Computed values

[r2SCAN] HfTi2Zn [P4/mmm]: resistivity ρ at 300 K = 48 μΩ cm
[r2SCAN] Sr3InO [Pm-3m], +2% biaxial strain in the (001) plane: resistivity ρ at 300 K = 62 μΩ cm
[PBEsol] intermetallic V3Mo2Rh [P4/mmm]: resistivity ρ at 300 K = 31 μΩ cm
[PBEsol] intermetallic Cu2Ni [Cmcm]: resistivity ρ at 300 K = 3 μΩ cm
[PBEsol] full-Heusler LuPd2Sn, [001]–[110] shear strain: +0.75%: resistivity ρ at 300 K = 43 μΩ cm; vs experimental value: unstrained LuPd2Sn (Fm-3m): resistivity 64.4 μΩ cm (polycrystal, 300 K, ac van der Pauw four-probe)
[PBEsol] Ta4AlSi [I422]: resistivity ρ at 300 K = 40 μΩ cm
[r2SCAN] Ca2Rh [I4/mmm]: resistivity ρ at 300 K = 5 μΩ cm
[PBEsol] NbTa2Mo [Fm-3m]: resistivity ρ at 300 K = 10 μΩ cm
[r2SCAN] intermetallic ZnAgCu [I4mm]: resistivity ρ at 300 K = 5 μΩ cm
[r2SCAN] La2LuNi2 [Cmmm]: resistivity ρ at 300 K = 68 μΩ cm
[PBEsol] intermetallic SrAl [I4/mmm], keeping the BaAl lattice: resistivity ρ at 300 K = 127 μΩ cm
[PBEsol] Ti4InO2S [P-6m2], keeping the Ti4InN2S lattice (remark: doubtful): resistivity ρ at 300 K = 102 μΩ cm
[PBEsol] TaTiSi2C4 [P3m1] (remark: doubtful): resistivity ρ at 300 K = 144 μΩ cm
[r2SCAN] Ti6PdAs2 [P-62m]: resistivity ρ at 300 K = 61 μΩ cm
[PBEsol] NbPtSi [P63mc]: resistivity ρ at 300 K = 84 μΩ cm
[PBEsol] MgLaPd2Ga [I-4m2]: resistivity ρ at 300 K = 28 μΩ cm
[PBEsol] GaAlNAs [P222_1], +1% biaxial strain parallel to (010) (remark: doubtful): resistivity ρ at 300 K = 74 μΩ cm
[PBEsol] intermetallic Mo7Ir [Pm-3]: resistivity ρ at 300 K = 29 μΩ cm
[r2SCAN] titanium sulfide Ti2S [P6_3/mmc], keeping the Zr2S lattice (remark: doubtful): resistivity ρ at 300 K = 139 μΩ cm; vs experimental value: unstrained Ti2S (Pnnm): resistivity 300 μΩ cm (293 K)
[PBEsol] calcium magnesium silicide CaMgSi [P6_3mc] (remark: doubtful): resistivity ρ at 300 K = 53 μΩ cm
[r2SCAN] Ta3NbCN3 [Pm]: resistivity ρ at 300 K = 25 μΩ cm
[PBEsol] WZr2TiN4 [Pmm2]: resistivity ρ at 300 K = 35 μΩ cm
[r2SCAN] intermetallic Ti6ZnAl [Pm-3]: resistivity ρ at 300 K = 54 μΩ cm
[r2SCAN] BaSrZn2SiGa [P3m1], on the lattice of BaSrZn2SiSn: resistivity ρ at 300 K = 76 μΩ cm